Computed values

* Mg2SSe (space group P3m1), at 1 GPa: PBE (remark: without LO-TO splitting) highest zone-center phonon 332 cm⁻¹
* Na3As-type trisodium antimonide: PET-OMAD-S (machine-learned potential) (remark: without LO-TO splitting) highest zone-center phonon 197 cm⁻¹
* CuInF4 (space group C2/m), -0.8% biaxial strain in the (001) plane: PET-OMat-S+D3(BJ) (machine-learned potential) (remark: without LO-TO splitting) highest zone-center phonon 447 cm⁻¹
* β-tin(II) selenide, +2% (010) biaxial strain: LDA (remark: without LO-TO splitting) highest zone-center phonon 173 cm⁻¹
* Sn7Ge3Pb2 (space group P3m1): MACE-MPA-0 (machine-learned potential) (remark: without LO-TO splitting) highest zone-center phonon 209 cm⁻¹
* L10-ordered MnGa, under an applied pressure of 9 GPa: r²SCAN (remark: without LO-TO splitting) highest zone-center phonon 291 cm⁻¹
* cooperite (platinous sulfide), under +3.6% shear between [110] and [001]: PBEsol (remark: without LO-TO splitting) highest zone-center phonon 474 cm⁻¹
* TaNbMo2 (space group Pmmm): PBEsol (remark: without LO-TO splitting) highest zone-center phonon 257 cm⁻¹
* Cd2AsBr (space group P3m1), on the lattice of Cd2AsCl: SevenNet-0 (machine-learned potential) (remark: without LO-TO splitting) highest zone-center phonon 204 cm⁻¹
* Cd2HgS2Se (space group P3m1): PET-MAD-S 1.6 (machine-learned potential) (remark: without LO-TO splitting) highest zone-center phonon 286 cm⁻¹
* Co2OS (space group P-6m2), at 2.5 GPa: PET-OMat-S (machine-learned potential) (remark: without LO-TO splitting) highest zone-center phonon 358 cm⁻¹
* MnFe2PtGe2 (space group P3m1): MACE-MPA-0 (machine-learned potential) (remark: without LO-TO splitting) highest zone-center phonon 231 cm⁻¹
* MnFe2CoNi8 (space group C2/m): MEAM (force field) (remark: without LO-TO splitting) highest zone-center phonon 307 cm⁻¹
* CoAgSi2 (space group Pmc2_1): MACE-MPA-0 (machine-learned potential) (remark: doubtful: it relaxed to a cell whose proportions differ from the given one's by over 8%; without LO-TO splitting) highest zone-center phonon 338 cm⁻¹
* magnesium monoxide (space group F-43m): PBE (remark: without LO-TO splitting) highest zone-center phonon 480 cm⁻¹; vs experiment: MgO (rocksalt, Fm-3m): highest zone-centre phonon = 401 cm⁻¹ (powder, IR absorption)
* CdZnTe2 (space group P3m1): PET-OMAD-S (machine-learned potential) (remark: without LO-TO splitting) highest zone-center phonon 176 cm⁻¹
* Ge7Se6Te (space group C2/m): MACE-MPA-0 (machine-learned potential) (remark: without LO-TO splitting) highest zone-center phonon 179 cm⁻¹
* Ca2SrTi3O9 (space group Amm2): SevenNet-0 (machine-learned potential) (remark: without LO-TO splitting) highest zone-center phonon 795 cm⁻¹
* HfSnSSe3 (space group P3m1): PBE+D3(BJ) (remark: without LO-TO splitting) highest zone-center phonon 292 cm⁻¹
* potassium nitrite (space group Imm2): PBEsol (remark: without LO-TO splitting) highest zone-center phonon 1332 cm⁻¹
* Pb2HgH6 (space group I4/mmm): PET-OMAD-S (machine-learned potential) (remark: without LO-TO splitting) highest zone-center phonon 1280 cm⁻¹
* SnSi4C5 (space group P3m1): GFN1-xTB (tight binding) (remark: without LO-TO splitting) highest zone-center phonon 864 cm⁻¹
* Ba3Al2In2 (space group Immm): vdW-DF-C09 (remark: without LO-TO splitting) highest zone-center phonon 295 cm⁻¹
* rock-salt calcium monosulfide: PBEsol (remark: without LO-TO splitting) highest zone-center phonon 230 cm⁻¹; vs experiment: highest zone-centre phonon = 229 cm⁻¹ (single crystal, infrared reflection)